DFT results

Sc2TiAlC in P4/mmm
functional: PBEsol
volume per atom: 16.5 Å^3/atom

Pb6SnS3Te4 in Cm
functional: PBEsol
volume per atom: 30.4 Å^3/atom

CdNa2Cs2P2 in R-3m
functional: optB88-vdW
volume per atom: 35.6 Å^3/atom

AgIrCaBaN in Imma
functional: HSE06
volume per atom: 22.6 Å^3/atom

AlIn5As6 in P3m1
functional: PET-MAD-S 1.6 (machine-learned potential)
volume per atom: 27.5 Å^3/atom

Hf3Ba3Sb5P in Cm
functional: HSE06
volume per atom: 30.8 Å^3/atom

RbTaF6 in Fm-3m, +1% uniaxial strain along [111]
functional: PET-MAD-S 1.6+D3(BJ) (machine-learned potential)
volume per atom: 25.9 Å^3/atom

In2Al3As5 in I-4m2
functional: TM
volume per atom: 24.6 Å^3/atom

ZnSiO3 (zinc metasilicate) in P-1
functional: HISS
volume per atom: 12.5 Å^3/atom
experimental value: ZnSiO3 (C2/c): volume = 11.05 Å³/atom (diffraction)

Cu2SrO2 in I41/amd, -2% [001] uniaxial strain
functional: r2SCAN+D4
volume per atom: 14.4 Å^3/atom

CdAg2GeSe2Te2 in C2, +0.5% [010] uniaxial strain
functional: r2SCAN
volume per atom: 29.2 Å^3/atom

ScTiRh in P4/nmm
functional: PBEsol
volume per atom: 17.2 Å^3/atom

Ta2ZrHfSi2 in I4mm
functional: LDA
volume per atom: 17.3 Å^3/atom

Hf2Ta2C3N in Pmmm
functional: PBEsol
volume per atom: 11.4 Å^3/atom

HgNaCsS2 in I-4m2
functional: LDA+U
volume per atom: 25.5 Å^3/atom

Cl3F in Cmc21
functional: r2SCAN+D3(BJ)
volume per atom: 24.1 Å^3/atom

BaCN2 (barium cyanamide) in R-3m
functional: PET-OMAD-S (machine-learned potential)
volume per atom: 20.0 Å^3/atom

Ag2N2C2SO in Pm
functional: LDA
volume per atom: 15.4 Å^3/atom

W5Ta3 in Im-3m
functional: PET-OMAD-S (machine-learned potential)
volume per atom: 16.3 Å^3/atom

GaAgGeSeS3 in P1
functional: PBEsol
volume per atom: 22.7 Å^3/atom

NiPt2Ti in P4/mmm
functional: PBEsol
volume per atom: 13.7 Å^3/atom

RhCd in P213
functional: PET-OMat-S (machine-learned potential)
volume per atom: 17.5 Å^3/atom

Cu3Pt2 in R-3m, under biaxial strain of +2.4% in the (0001) plane
functional: HSE06
volume per atom: 13.8 Å^3/atom

Bi3S3O2 in I4/mmm, under biaxial strain of +1.6% in the (001) plane
functional: rVV10
volume per atom: 22.0 Å^3/atom
experimental value: unstrained Bi3S3O2 (I4/mmm): volume = 20.31 Å³/atom (diffraction)

RhV in Cmmm, under biaxial strain of +3% in the (100) plane
functional: HISS
volume per atom: 13.7 Å^3/atom
experimental value: unstrained RhV (P4/mmm): volume = 13.58 Å³/atom (diffraction)

Ga2NbTa in Pm
functional: r2SCAN
volume per atom: 16.3 Å^3/atom

CuIrMoV in Pmmm
functional: r2SCAN
volume per atom: 13.5 Å^3/atom

1T-silicon ditelluride, +1% [11-20] uniaxial strain
functional: BEEF-vdW
volume per atom: 29.4 Å^3/atom

Ga2Ru2YC in P4/mmm
functional: r2SCAN
volume per atom: 15.2 Å^3/atom

Zn4MgSSe4 in I-4m2
functional: PBEsol
volume per atom: 22.4 Å^3/atom

Li2O (lithium oxide) in P42/mnm
functional: rigid-ion Morse (force field)
volume per atom: 10.0 Å^3/atom
experimental value: Li2O (Fm-3m): volume = 8.23 Å³/atom (diffraction)

Hg4PbSe2Te3 in I-4m2
functional: N12
volume per atom: 35.1 Å^3/atom